DFT results

Q: What does DFT (r2SCAN) give for hexagonal AlO3Y?
A: The volume is 11.8 Å³ per atom.
Experimentally, it has a volume of 12.34 Å³/atom (diffraction).

Task: estimate the DFT (PBE) result for GeMoSi in I4mm.
Answer: bulk modulus 181 GPa

Q: What does DFT-LDA give for AlCu2InO4 in C2/m?
A: The volume is 11.5 Å³ per atom.

Task: estimate the WC result for Ga2NP in P3m1 (+3% biaxial strain parallel to (0001), zero out-of-plane strain).
Answer: density of states at the Fermi level 0.092 states/eV per atom

Q: What does DFT (PBE) give for OZn in F-43m (biaxially strained by -1.5% in the (111) plane)?
A: The lowest optical phonon at the zone centre (negative if imaginary) is 372.4 cm⁻¹.

Task: estimate the PET-OMat-S (machine-learned potential) result for CaGe4Ni4Zr in C2/m.
Answer: formation energy -0.54 eV per atom

Q: What does DFT (PBE) give for ScGaO3 in R32 (at 8 GPa) (remark: doubtful)?
A: The hole mass (harmonic mean over directions) is 1.436 m_e.

Task: estimate the PET-OMat-S (machine-learned potential) result for Ti2NbRu4Al in R-3m (remark: without LO-TO splitting).
Answer: highest zone-center phonon 299 cm⁻¹

Q: What does LAK give for thortveitite-type Cd2As2O7 in C2/m (-3.6% uniaxial strain along [001])?
A: The calculated band gap is 2.50 eV.

Task: estimate the DFT (PBEsol) result for NbO6Pb2Zr in Fm-3m (biaxially strained by +1.6% in the (001) plane).
Answer: density of states within about 0.2 eV of the Fermi level 0.383 states/eV per atom, energy relative to the unstrained cell 7.298 meV/atom and mean in-plane stress, positive in tension 5.464 GPa

Q: What does MACE-MPA-0 (machine-learned potential) give for LiNOSn in Pca21?
A: The formation energy is -0.98 eV per atom.

Task: estimate the DFT (PBEsol) result for ScTaO4 in I-4m2.
Answer: elastic Debye temperature 428.1 K

Q: What does PW91 give for L21 AuCuZn2?
A: The calculated band gap is 0.00 eV.

Q: What does r2SCAN+rVV10 give for C in R-3m (uniaxially strained by +1% along [11-20])?
A: The energy relative to the unstrained cell is 2.875 meV/atom and the uniaxial stress, positive in tension is 10.28 GPa.

Q: What does r2SCAN+rVV10 give for Ti2CTe2 in I4/mmm?
A: The formation energy is -0.59 eV per atom.

Task: estimate the DFT (PBEsol) result for GeSi9 in R3m (remark: doubtful: it includes the strain energy of another functional's geometry).
Answer: formation energy 0.01 eV per atom

Q: What does DFT (PBEsol) give for AlInO3 in P63/mmc (biaxially strained by -1% in the (0001) plane)?
A: The volume is 10.8 Å³ per atom.

Task: estimate the GW (G0W0 from PBE) result for cubic antiperovskite ClLi3O (biaxially strained by +1.5% in the (111) plane).
Answer: calculated band gap 7.09 eV

Q: What does DFT (PBEsol) give for Ge4LaLiZn4 in P4mm?
A: The lattice constant a is 4.229 Å, the lattice constant c is 10.50 Å, the density is 6.169 g/cm³ and the mean distance to the nearest neighbour is 2.604 Å.

Q: What does SCAN give for Fe in I4/mmm (biaxially strained by +1% in the (001) plane)?
A: The magnetic moment is 0.00 μB per atom.
In the lab, Fe (bct, I4/mmm) shows a saturation moment per atom of 2.2 μB (40 K, 0.8 nm film on MgO(001), Au capped, polarised neutron reflection).

Q: What does vdW-DF give for a free-standing 2D crystal of BiSbSnTe4?
A: The ionization energy is 5.15 eV.

Task: estimate the DFT-LDA result for Hf2Zr2C3N in R-3m.
Answer: density of states within about 0.2 eV of the Fermi level 0.154 states/eV per atom

Task: estimate the PBE+D3(BJ) result for HfSSe in R3m (on the lattice of ReSSe).
Answer: density of states within about 0.2 eV of the Fermi level 0.799 states/eV per atom and mean Fermi velocity 3.158 10⁵ m/s

Q: What does DFT (PBEsol) give for BGaLi2O4 in C2/m (remark: doubtful)?
A: The hole mass (harmonic mean over directions) is 2.498 m_e.

Q: What does DFT (PBEsol) give for AlGaN6Sc4 in P4/nmm (biaxially strained by +0.75% in the (100) plane)?
A: The volume is 10.7 Å³ per atom.

Task: estimate the PET-OMat-S (machine-learned potential) result for NTi (under uniaxial strain of +2% in the [001] direction, other dimensions fixed).
Answer: energy relative to the unstrained cell 5.823 meV/atom and uniaxial stress, positive in tension 9.324 GPa

Task: estimate the DFT (r2SCAN) result for S in P3221 (remark: doubtful: it relaxed to a cell whose proportions differ from the given one's by over 8%).
Answer: calculated band gap 2.48 eV
In experiments on S (orthorhombic, Fddd), the band gap is 2.6 eV.

Task: estimate the DFT (PBE) result for Si3Sn in Pmma (uniaxially strained by +4.5% along [010]).
Answer: volume 24.1 Å³ per atom

Task: estimate the SCAN result for AlLa2O6Sc in R-3 (biaxially strained by -1.6% in the (0001) plane).
Answer: calculated band gap 4.95 eV

Task: estimate the DFT (r2SCAN) result for rock-salt SnSe in Fm-3m.
Answer: formation energy -0.41 eV per atom
In experiments on SnSe (Pnma), the formation enthalpy is -91 kJ/mol.

Q: What does PET-OMAD-S (machine-learned potential) give for NbO5P in P4/nmm ([001], [100] shear strain component = +6.75%)?
A: The energy relative to the unstrained cell is 6.676 meV/atom and the shear stress is 2.607 GPa.

Q: What does GLLB-SC give for Ge2Si3 in Cm (at 3 GPa)?
A: The electron effective mass is 0.25 electron masses.